We ran Stillinger-Weber (force field) on wurtzite CdS (uniaxially strained by -1.5% along [11̄00]) and found that its volume per atom is 24.6 Å³ per atom. As measured, unstrained CdS (P63mc) has a volume of 25.12 Å³/atom (diffraction). We ran r²SCAN on ordered Ta₀.₅Nb₀.₅VC (#156) and found that its volume per atom is 12.4 Å³ per atom. We ran HSE on ZnMnLa₆N₂ (#139) (biaxially strained by +2.4% in the (110) plane) (remark: doubtful) and found that its volume per atom is 26.3 Å³ per atom. When AlP (P42/mnm) is calculated with GGA-PBEsol, the volume per atom is 21.4 Å³ per atom. We ran GGA-PBEsol on HfHgLaP₃ (#11) and found that its volume per atom is 20.6 Å³ per atom. We ran PET-MAD-S 1.6 (machine-learned potential) on AuRbCsAs (#40) and found that its volume per atom is 35.2 Å³ per atom. We ran PET-OMAD-S (machine-learned potential) on AlMgBa (#139) (uniaxially strained by +1% along [110]) and found that its volume per atom is 31.0 Å³ per atom. When Cu3Au-type SnPt₃ (biaxially strained by +1% in the (111) plane) is calculated with HISS+SOC, the volume per atom is 16.1 Å³ per atom. In the lab, unstrained SnPt3 (Pm-3m) shows a volume of 16.00 Å³/atom (diffraction). We ran LDA on ordered CuTlSe₁.₅S₀.₅ (#5) (at 4 GPa) and found that its volume per atom is 22.5 Å³ per atom. When In₃PAsSb (#44) is calculated with GGA-PBEsol, the volume per atom is 29.2 Å³ per atom. When Fe3CoSn8 (P422) is calculated with HSE (remark: doubtful: the cell isn't fully relaxed), the volume per atom is 20.2 Å³ per atom. We ran TPSS on GaAgPdBa (#160) and found that its volume per atom is 24.9 Å³ per atom.